Simulation summary

With r2SCAN, we obtain for orthorhombic CoIr$_{2}$Cu$_{3}$Al$_{3}$ (space group Fmm2, No. 42) a mean atomic volume of 12.6 A^3/atom. Calculations on Ag3SiTe4 (space group Pmn21) with r2SCAN yield a mean atomic volume of 30.4 A^3/atom. With PBEsol, we obtain for orthorhombic BaEuCu$_{2}$Ga$_{4}$ (space group Amm2, No. 38) a mean atomic volume of 20.6 A^3/atom. Calculations on ScFe2SiC (space group Cmcm) with r2SCAN yield a mean atomic volume of 12.0 A^3/atom. With PET-OMat-S (machine-learned potential), we obtain for orthorhombic LaLu$_{3}$Ni$_{4}$Sn$_{2}$ (space group Amm2, No. 38) a mean atomic volume of 19.6 A^3/atom. Calculations on rhombohedral V$_{6}$Nb (space group R$\bar{3}$, No. 148) with r2SCAN yield a mean atomic volume of 14.0 A^3/atom. With r2SCAN, we obtain for tetragonal LaNiGe (space group P4/nmm, No. 129) a mean atomic volume of 20.9 A^3/atom. With PET-OMat-S (machine-learned potential), we obtain for MgHfAs (space group Fmmm) a mean atomic volume of 20.3 A^3/atom. With PBEsol, we obtain for Pt3Ag (space group R-3m) a mean atomic volume of 15.3 A^3/atom. When Pt3Ag (Pm-3m) is measured, the volume is 14.83 Å³/atom (diffraction). Calculations on hexagonal ScFe$_{5}$ (space group P6/mmm, No. 191) with r2SCAN (remark: doubtful) yield a mean atomic volume of 13.9 A^3/atom. Calculations on monoclinic Rh$_{3}$CoRu$_{4}$ (space group P2/m, No. 10) with SevenNet-0 (machine-learned potential) yield a mean atomic volume of 13.7 A^3/atom. With vdW-DF-cx, we obtain for orthorhombic Ba$_{2}$PdO$_{3}$ (space group Immm, No. 71) a mean atomic volume of 17.3 A^3/atom. In the lab, it shows a volume of 17.39 Å³/atom (diffraction). With optB88-vdW, we obtain for NbZn (space group P4/nmm) a mean atomic volume of 16.9 A^3/atom. With MACE-MPA-0 (machine-learned potential), we obtain for tetragonal MgAc$_{2}$O$_{4}$ (space group I4/mmm, No. 139) a mean atomic volume of 14.9 A^3/atom. With PBEsol, we obtain for MgCd3Se4 (space group P-43m) a mean atomic volume of 27.7 A^3/atom. With GAM, we obtain for AuAg6In2 (space group C2/m) a mean atomic volume of 19.9 A^3/atom. With rVV10, we obtain for Li2IrI2Br4 (space group No. 12) a mean atomic volume of 27.2 A^3/atom. With r2SCAN, we obtain for monoclinic Ba$_{6}$Se$_{3}$S$_{2}$ (space group C2, No. 5) a mean atomic volume of 38.5 A^3/atom. Calculations on Nb12Bi3Sb (space group Fm-3) with r2SCAN yield a mean atomic volume of 19.0 A^3/atom. Calculations on Sr2Zn3As2O2 (space group I4/mmm) with PET-OMat-S (machine-learned potential) yield a mean atomic volume of 18.1 A^3/atom. Calculations on orthorhombic AgGaTeSe (space group I2$_{1}$2$_{1}$2$_{1}$, No. 24) with PET-MAD-S 1.6 (machine-learned potential) yield a mean atomic volume of 27.6 A^3/atom. Calculations on Fe2PdNi6 (space group C2/m) with MACE-MPA-0 (machine-learned potential) yield a mean atomic volume of 11.7 A^3/atom. With PET-OMat-S (machine-learned potential), we obtain for RuRh4Pt4 (space group I4/mmm) a mean atomic volume of 14.7 A^3/atom. With r2SCAN, we obtain for ScHfAu4 (space group P4/mmm) a mean atomic volume of 18.3 A^3/atom. With r2SCAN, we obtain for tetragonal VCrRu$_{2}$ (space group P4/mmm, No. 123) a mean atomic volume of 13.4 A^3/atom. With EAM (force field), we obtain for Ta8Co3NiAl12 (space group R-3m) (remark: doubtful: it relaxed to a cell whose proportions differ from the given one's by over 8%) a mean atomic volume of 16.0 A^3/atom. Calculations on orthorhombic CaZnO$_{2}$ (space group Pnma, No. 62) with PBEsol yield a mean atomic volume of 11.7 A^3/atom. Calculations on orthorhombic Sc$_{2}$CoAs (space group Amm2, No. 38) with r2SCAN yield a mean atomic volume of 17.3 A^3/atom. With r2SCAN, we obtain for Ag3Cd2BiO6 (space group C2/m) a mean atomic volume of 15.7 A^3/atom. With r2SCAN, we obtain for tetragonal BaIn$_{2}$Te$_{4}$ (space group P4/nbm, No. 125) a mean atomic volume of 38.7 A^3/atom. Calculations on monoclinic Zr$_{2}$Ir$_{2}$AlGa$_{3}$ (space group Cm, No. 8) with SevenNet-l3i5 (machine-learned potential) yield a mean atomic volume of 17.0 A^3/atom. With MACE-MPA-0 (machine-learned potential), we obtain for cubic BaSrUCoO$_{6}$ (space group F$\bar{4}$3m, No. 216) a mean atomic volume of 14.8 A^3/atom.